Calculated properties

Formula & Space group & System & Functional & Remark & Result & expt. \\
\hline
(010) ordered Ga0.8Al0.2P0.2As0.8 surface & #8 & 6.0 Å slab & GGA-PBEsol & doubtful & calculated minimum vertical band gap 0.555 eV & - \\
(010) YSc2N3 surface & #12 & 14.8 Å slab & PBE0 & - & calculated minimum vertical band gap 1.952 eV & - \\
RuCoSi2 & P21 & (100) surface, 13.7 Å film & GGA-PBEsol & - & D(E) averaged from about 0.2 eV below to about 0.2 eV above EF 0.527 states/eV per atom; spin polarisation of the electronic states near the Fermi level -9.94 %; largest on-site spin moment 0.558 μ_B & - \\
GaInO3 & #161 & - & PBE+D3(BJ) & - & calculated band gap 1.83 eV & GaInO3 (β-Ga2O3 type, C2/m): band gap 3.3 eV (approximate) \\
ZrSi2GeO8 & #10 & - & GGA-PBEsol & - & relative permittivity εr (electronic contribution, averaged over directions) 4.363 & - \\
A15 Nb3Au & - & - & r²SCAN & - & D(E) averaged from about 0.4 eV below to about 0.4 eV above EF 1.111 states/eV per atom & - \\
Ba5Sn3 & #69 & Ga_{Sn} (8-fold site), site fraction 1/12 & GGA-PBEsol & - & a-axis lattice constant 12.49 Å; unit-cell parameter b 12.50 Å; lattice parameter c 16.99 Å; average distance from the dopant site to its 8 nearest neighbors 3.619 Å; relative change in volume per atom -0.339 % & - \\
LiCuBr2 & #115 & 2D sheet, thickness of 4 layers & HSE & - & calculated band gap 3.67 eV & - \\
Cd4S3O & Pm-3m & - & RPBE & - & atomic volume 19.9 Å3/atom & - \\
(11-20) ordered AlP0.5As0.5 surface & #160 & 9.9 Å slab & GGA-PBE & - & ionization potential 5.59 eV & - \\
GaB5As6 & #8 & - & MACE-MPA-0 (machine-learned potential) & - & atomic volume 15.2 Å3/atom & - \\
ordered In0.4Ga0.2Al0.4Sb & #160 & - & GGA-PBE & - & modulus of rigidity (Hill average) 22.27 GPa; Young's modulus E in the Hill approximation 56.86 GPa; elastic modulus C11 74.27 GPa; elastic modulus C12 30.39 GPa; elastic modulus C13 22.02 GPa; elastic modulus C33 84.75 GPa & - \\
ordered ZnSe0.5Te0.5 & #156 & - & PW91 & - & electron effective mass 0.08 m₀ & - \\
(311) alpha-germanium surface & - & 8.7 Å layer with hydrogen surface passivation & PET-OMat-S (machine-learned potential) & - & surface energy γ relative to the bulk crystal and gas-phase H2 0.390 J/m^2 & - \\
Ag3LiS2 & Ibam & - & PET-OMat-S (machine-learned potential) & - & atomic volume 22.1 Å3/atom & - \\
HfO2 & P42/nmc & (100) surface, 7.1 Å film & LDA & - & electron affinity 2.43 eV & HfO2 (phase not stated): electron affinity 2.7 eV \\
Na2CaOF2 & #123 & neutral V_{Ca}, 24-atom supercell & optB88-vdW & doubtful: the moment doesn't fit the electron count, so bands are partly filled on this k-mesh & total spin moment per cell 1.333 μ_B; largest on-site spin moment 0.550 μ_B & - \\
(001) t-lanthanum niobate surface & - & 5.9 Å slab & TPSS & doubtful: it includes the strain energy of another functional's geometry & surface energy per unit area 0.59 J/m^2 & - \\
TiCrC2 & #166 & - & GGA-PBEsol & - & a-axis lattice constant 2.930 Å; lattice parameter c 14.43 Å & - \\
In2ScN3 & Cmc21 & neutral In vacancy (site 1 of 2), 24-atom cell & r²SCAN & - & calculated occupied-unoccupied gap 0.342 eV & - \\
TiSi3O8 & P2/m & Er substituting for Ti, 1 in 4 & GGA-PBEsol & - & calculated largest eigenvalue gap in the neighborhood of the Fermi level 1.250 eV; calculated occupied-unoccupied gap 0.000 eV & - \\
(100) TaWMo surface & #42 & 4.7 Å slab & GGA-PBE & - & D(E) averaged from about 0.2 eV below to about 0.2 eV above EF 1.465 states/eV per atom & - \\
Si6C3SnGe2 & #8 & - & MACE-MPA-0 (machine-learned potential) & - & polycrystalline longitudinal elastic wave velocity vl 6.462 km s⁻¹; aggregate shear-wave velocity VS 3.217 km s⁻¹; Debye temperature ΘD from the average sound velocity 422.9 K & - \\
thortveitite-type scandium disilicate & - & - & GGA-PBEsol & - & a-axis lattice constant 6.486 Å; unit-cell parameter b 8.502 Å; lattice parameter c 4.702 Å; ρ_calc 3.387 g/cm³; mean nearest-neighbour (NN) spacing 1.715 Å; β angle of the conventional unit cell 102.6 deg & a = 6.503, b = 8.498, c = 4.682 Å (structure refinement, on the paper's own axes), density 3.39 g/cm³ \\
ordered BiSbSe0.5S0.5Te2 & #8 & 2D sheet, layer number N = 1 & optB88-vdW & - & electron effective mass 0.11 m₀ & - \\
CuBiOTe & #129 & neutral V_{O}, 32-atom supercell, referenced to the pure elements & SevenNet-0 (machine-learned potential) & - & formation energy E_f 3.07 eV & - \\
diamond cubic Si & Fd-3m & (111) surface, 12.6 Å film, hydrogen-capped & GGA-PBE & - & distance between the slab's top and bottom atomic planes, not counting H 10.19 Å; shortest distance between non-H atoms 2.358 Å & - \\
TiMoS4 & #187 & neutral V_{S} (next to 3 Ti), 24-atom supercell & PBE+D3(BJ) & doubtful & D(E) averaged from about 0.4 eV below to about 0.4 eV above EF 0.264 states/eV per atom & - \\
HfAgGa2 & P4/mmm & neutral Hf-on-Ga antisite, 32-atom cell, from the pure elements & PET-MAD-S 1.6 (machine-learned potential) & - & formation energy E_f 0.90 eV & - \\
marcasite-type iron diselenide & - & neutral Se_{i}, 24-atom supercell & WC & - & calculated occupied-unoccupied gap 0.000 eV & - \\
(010) Hg3S2Se surface & #8 & 6.3 Å slab & PBE+D3 & - & electron affinity 4.64 eV & - \\
(010) ordered HfTa0.5Nb0.5C2 surface & #12 & 4.8 Å slab & PET-OMat-S (machine-learned potential) & - & surface energy per unit area 3.33 J/m^2 & - \\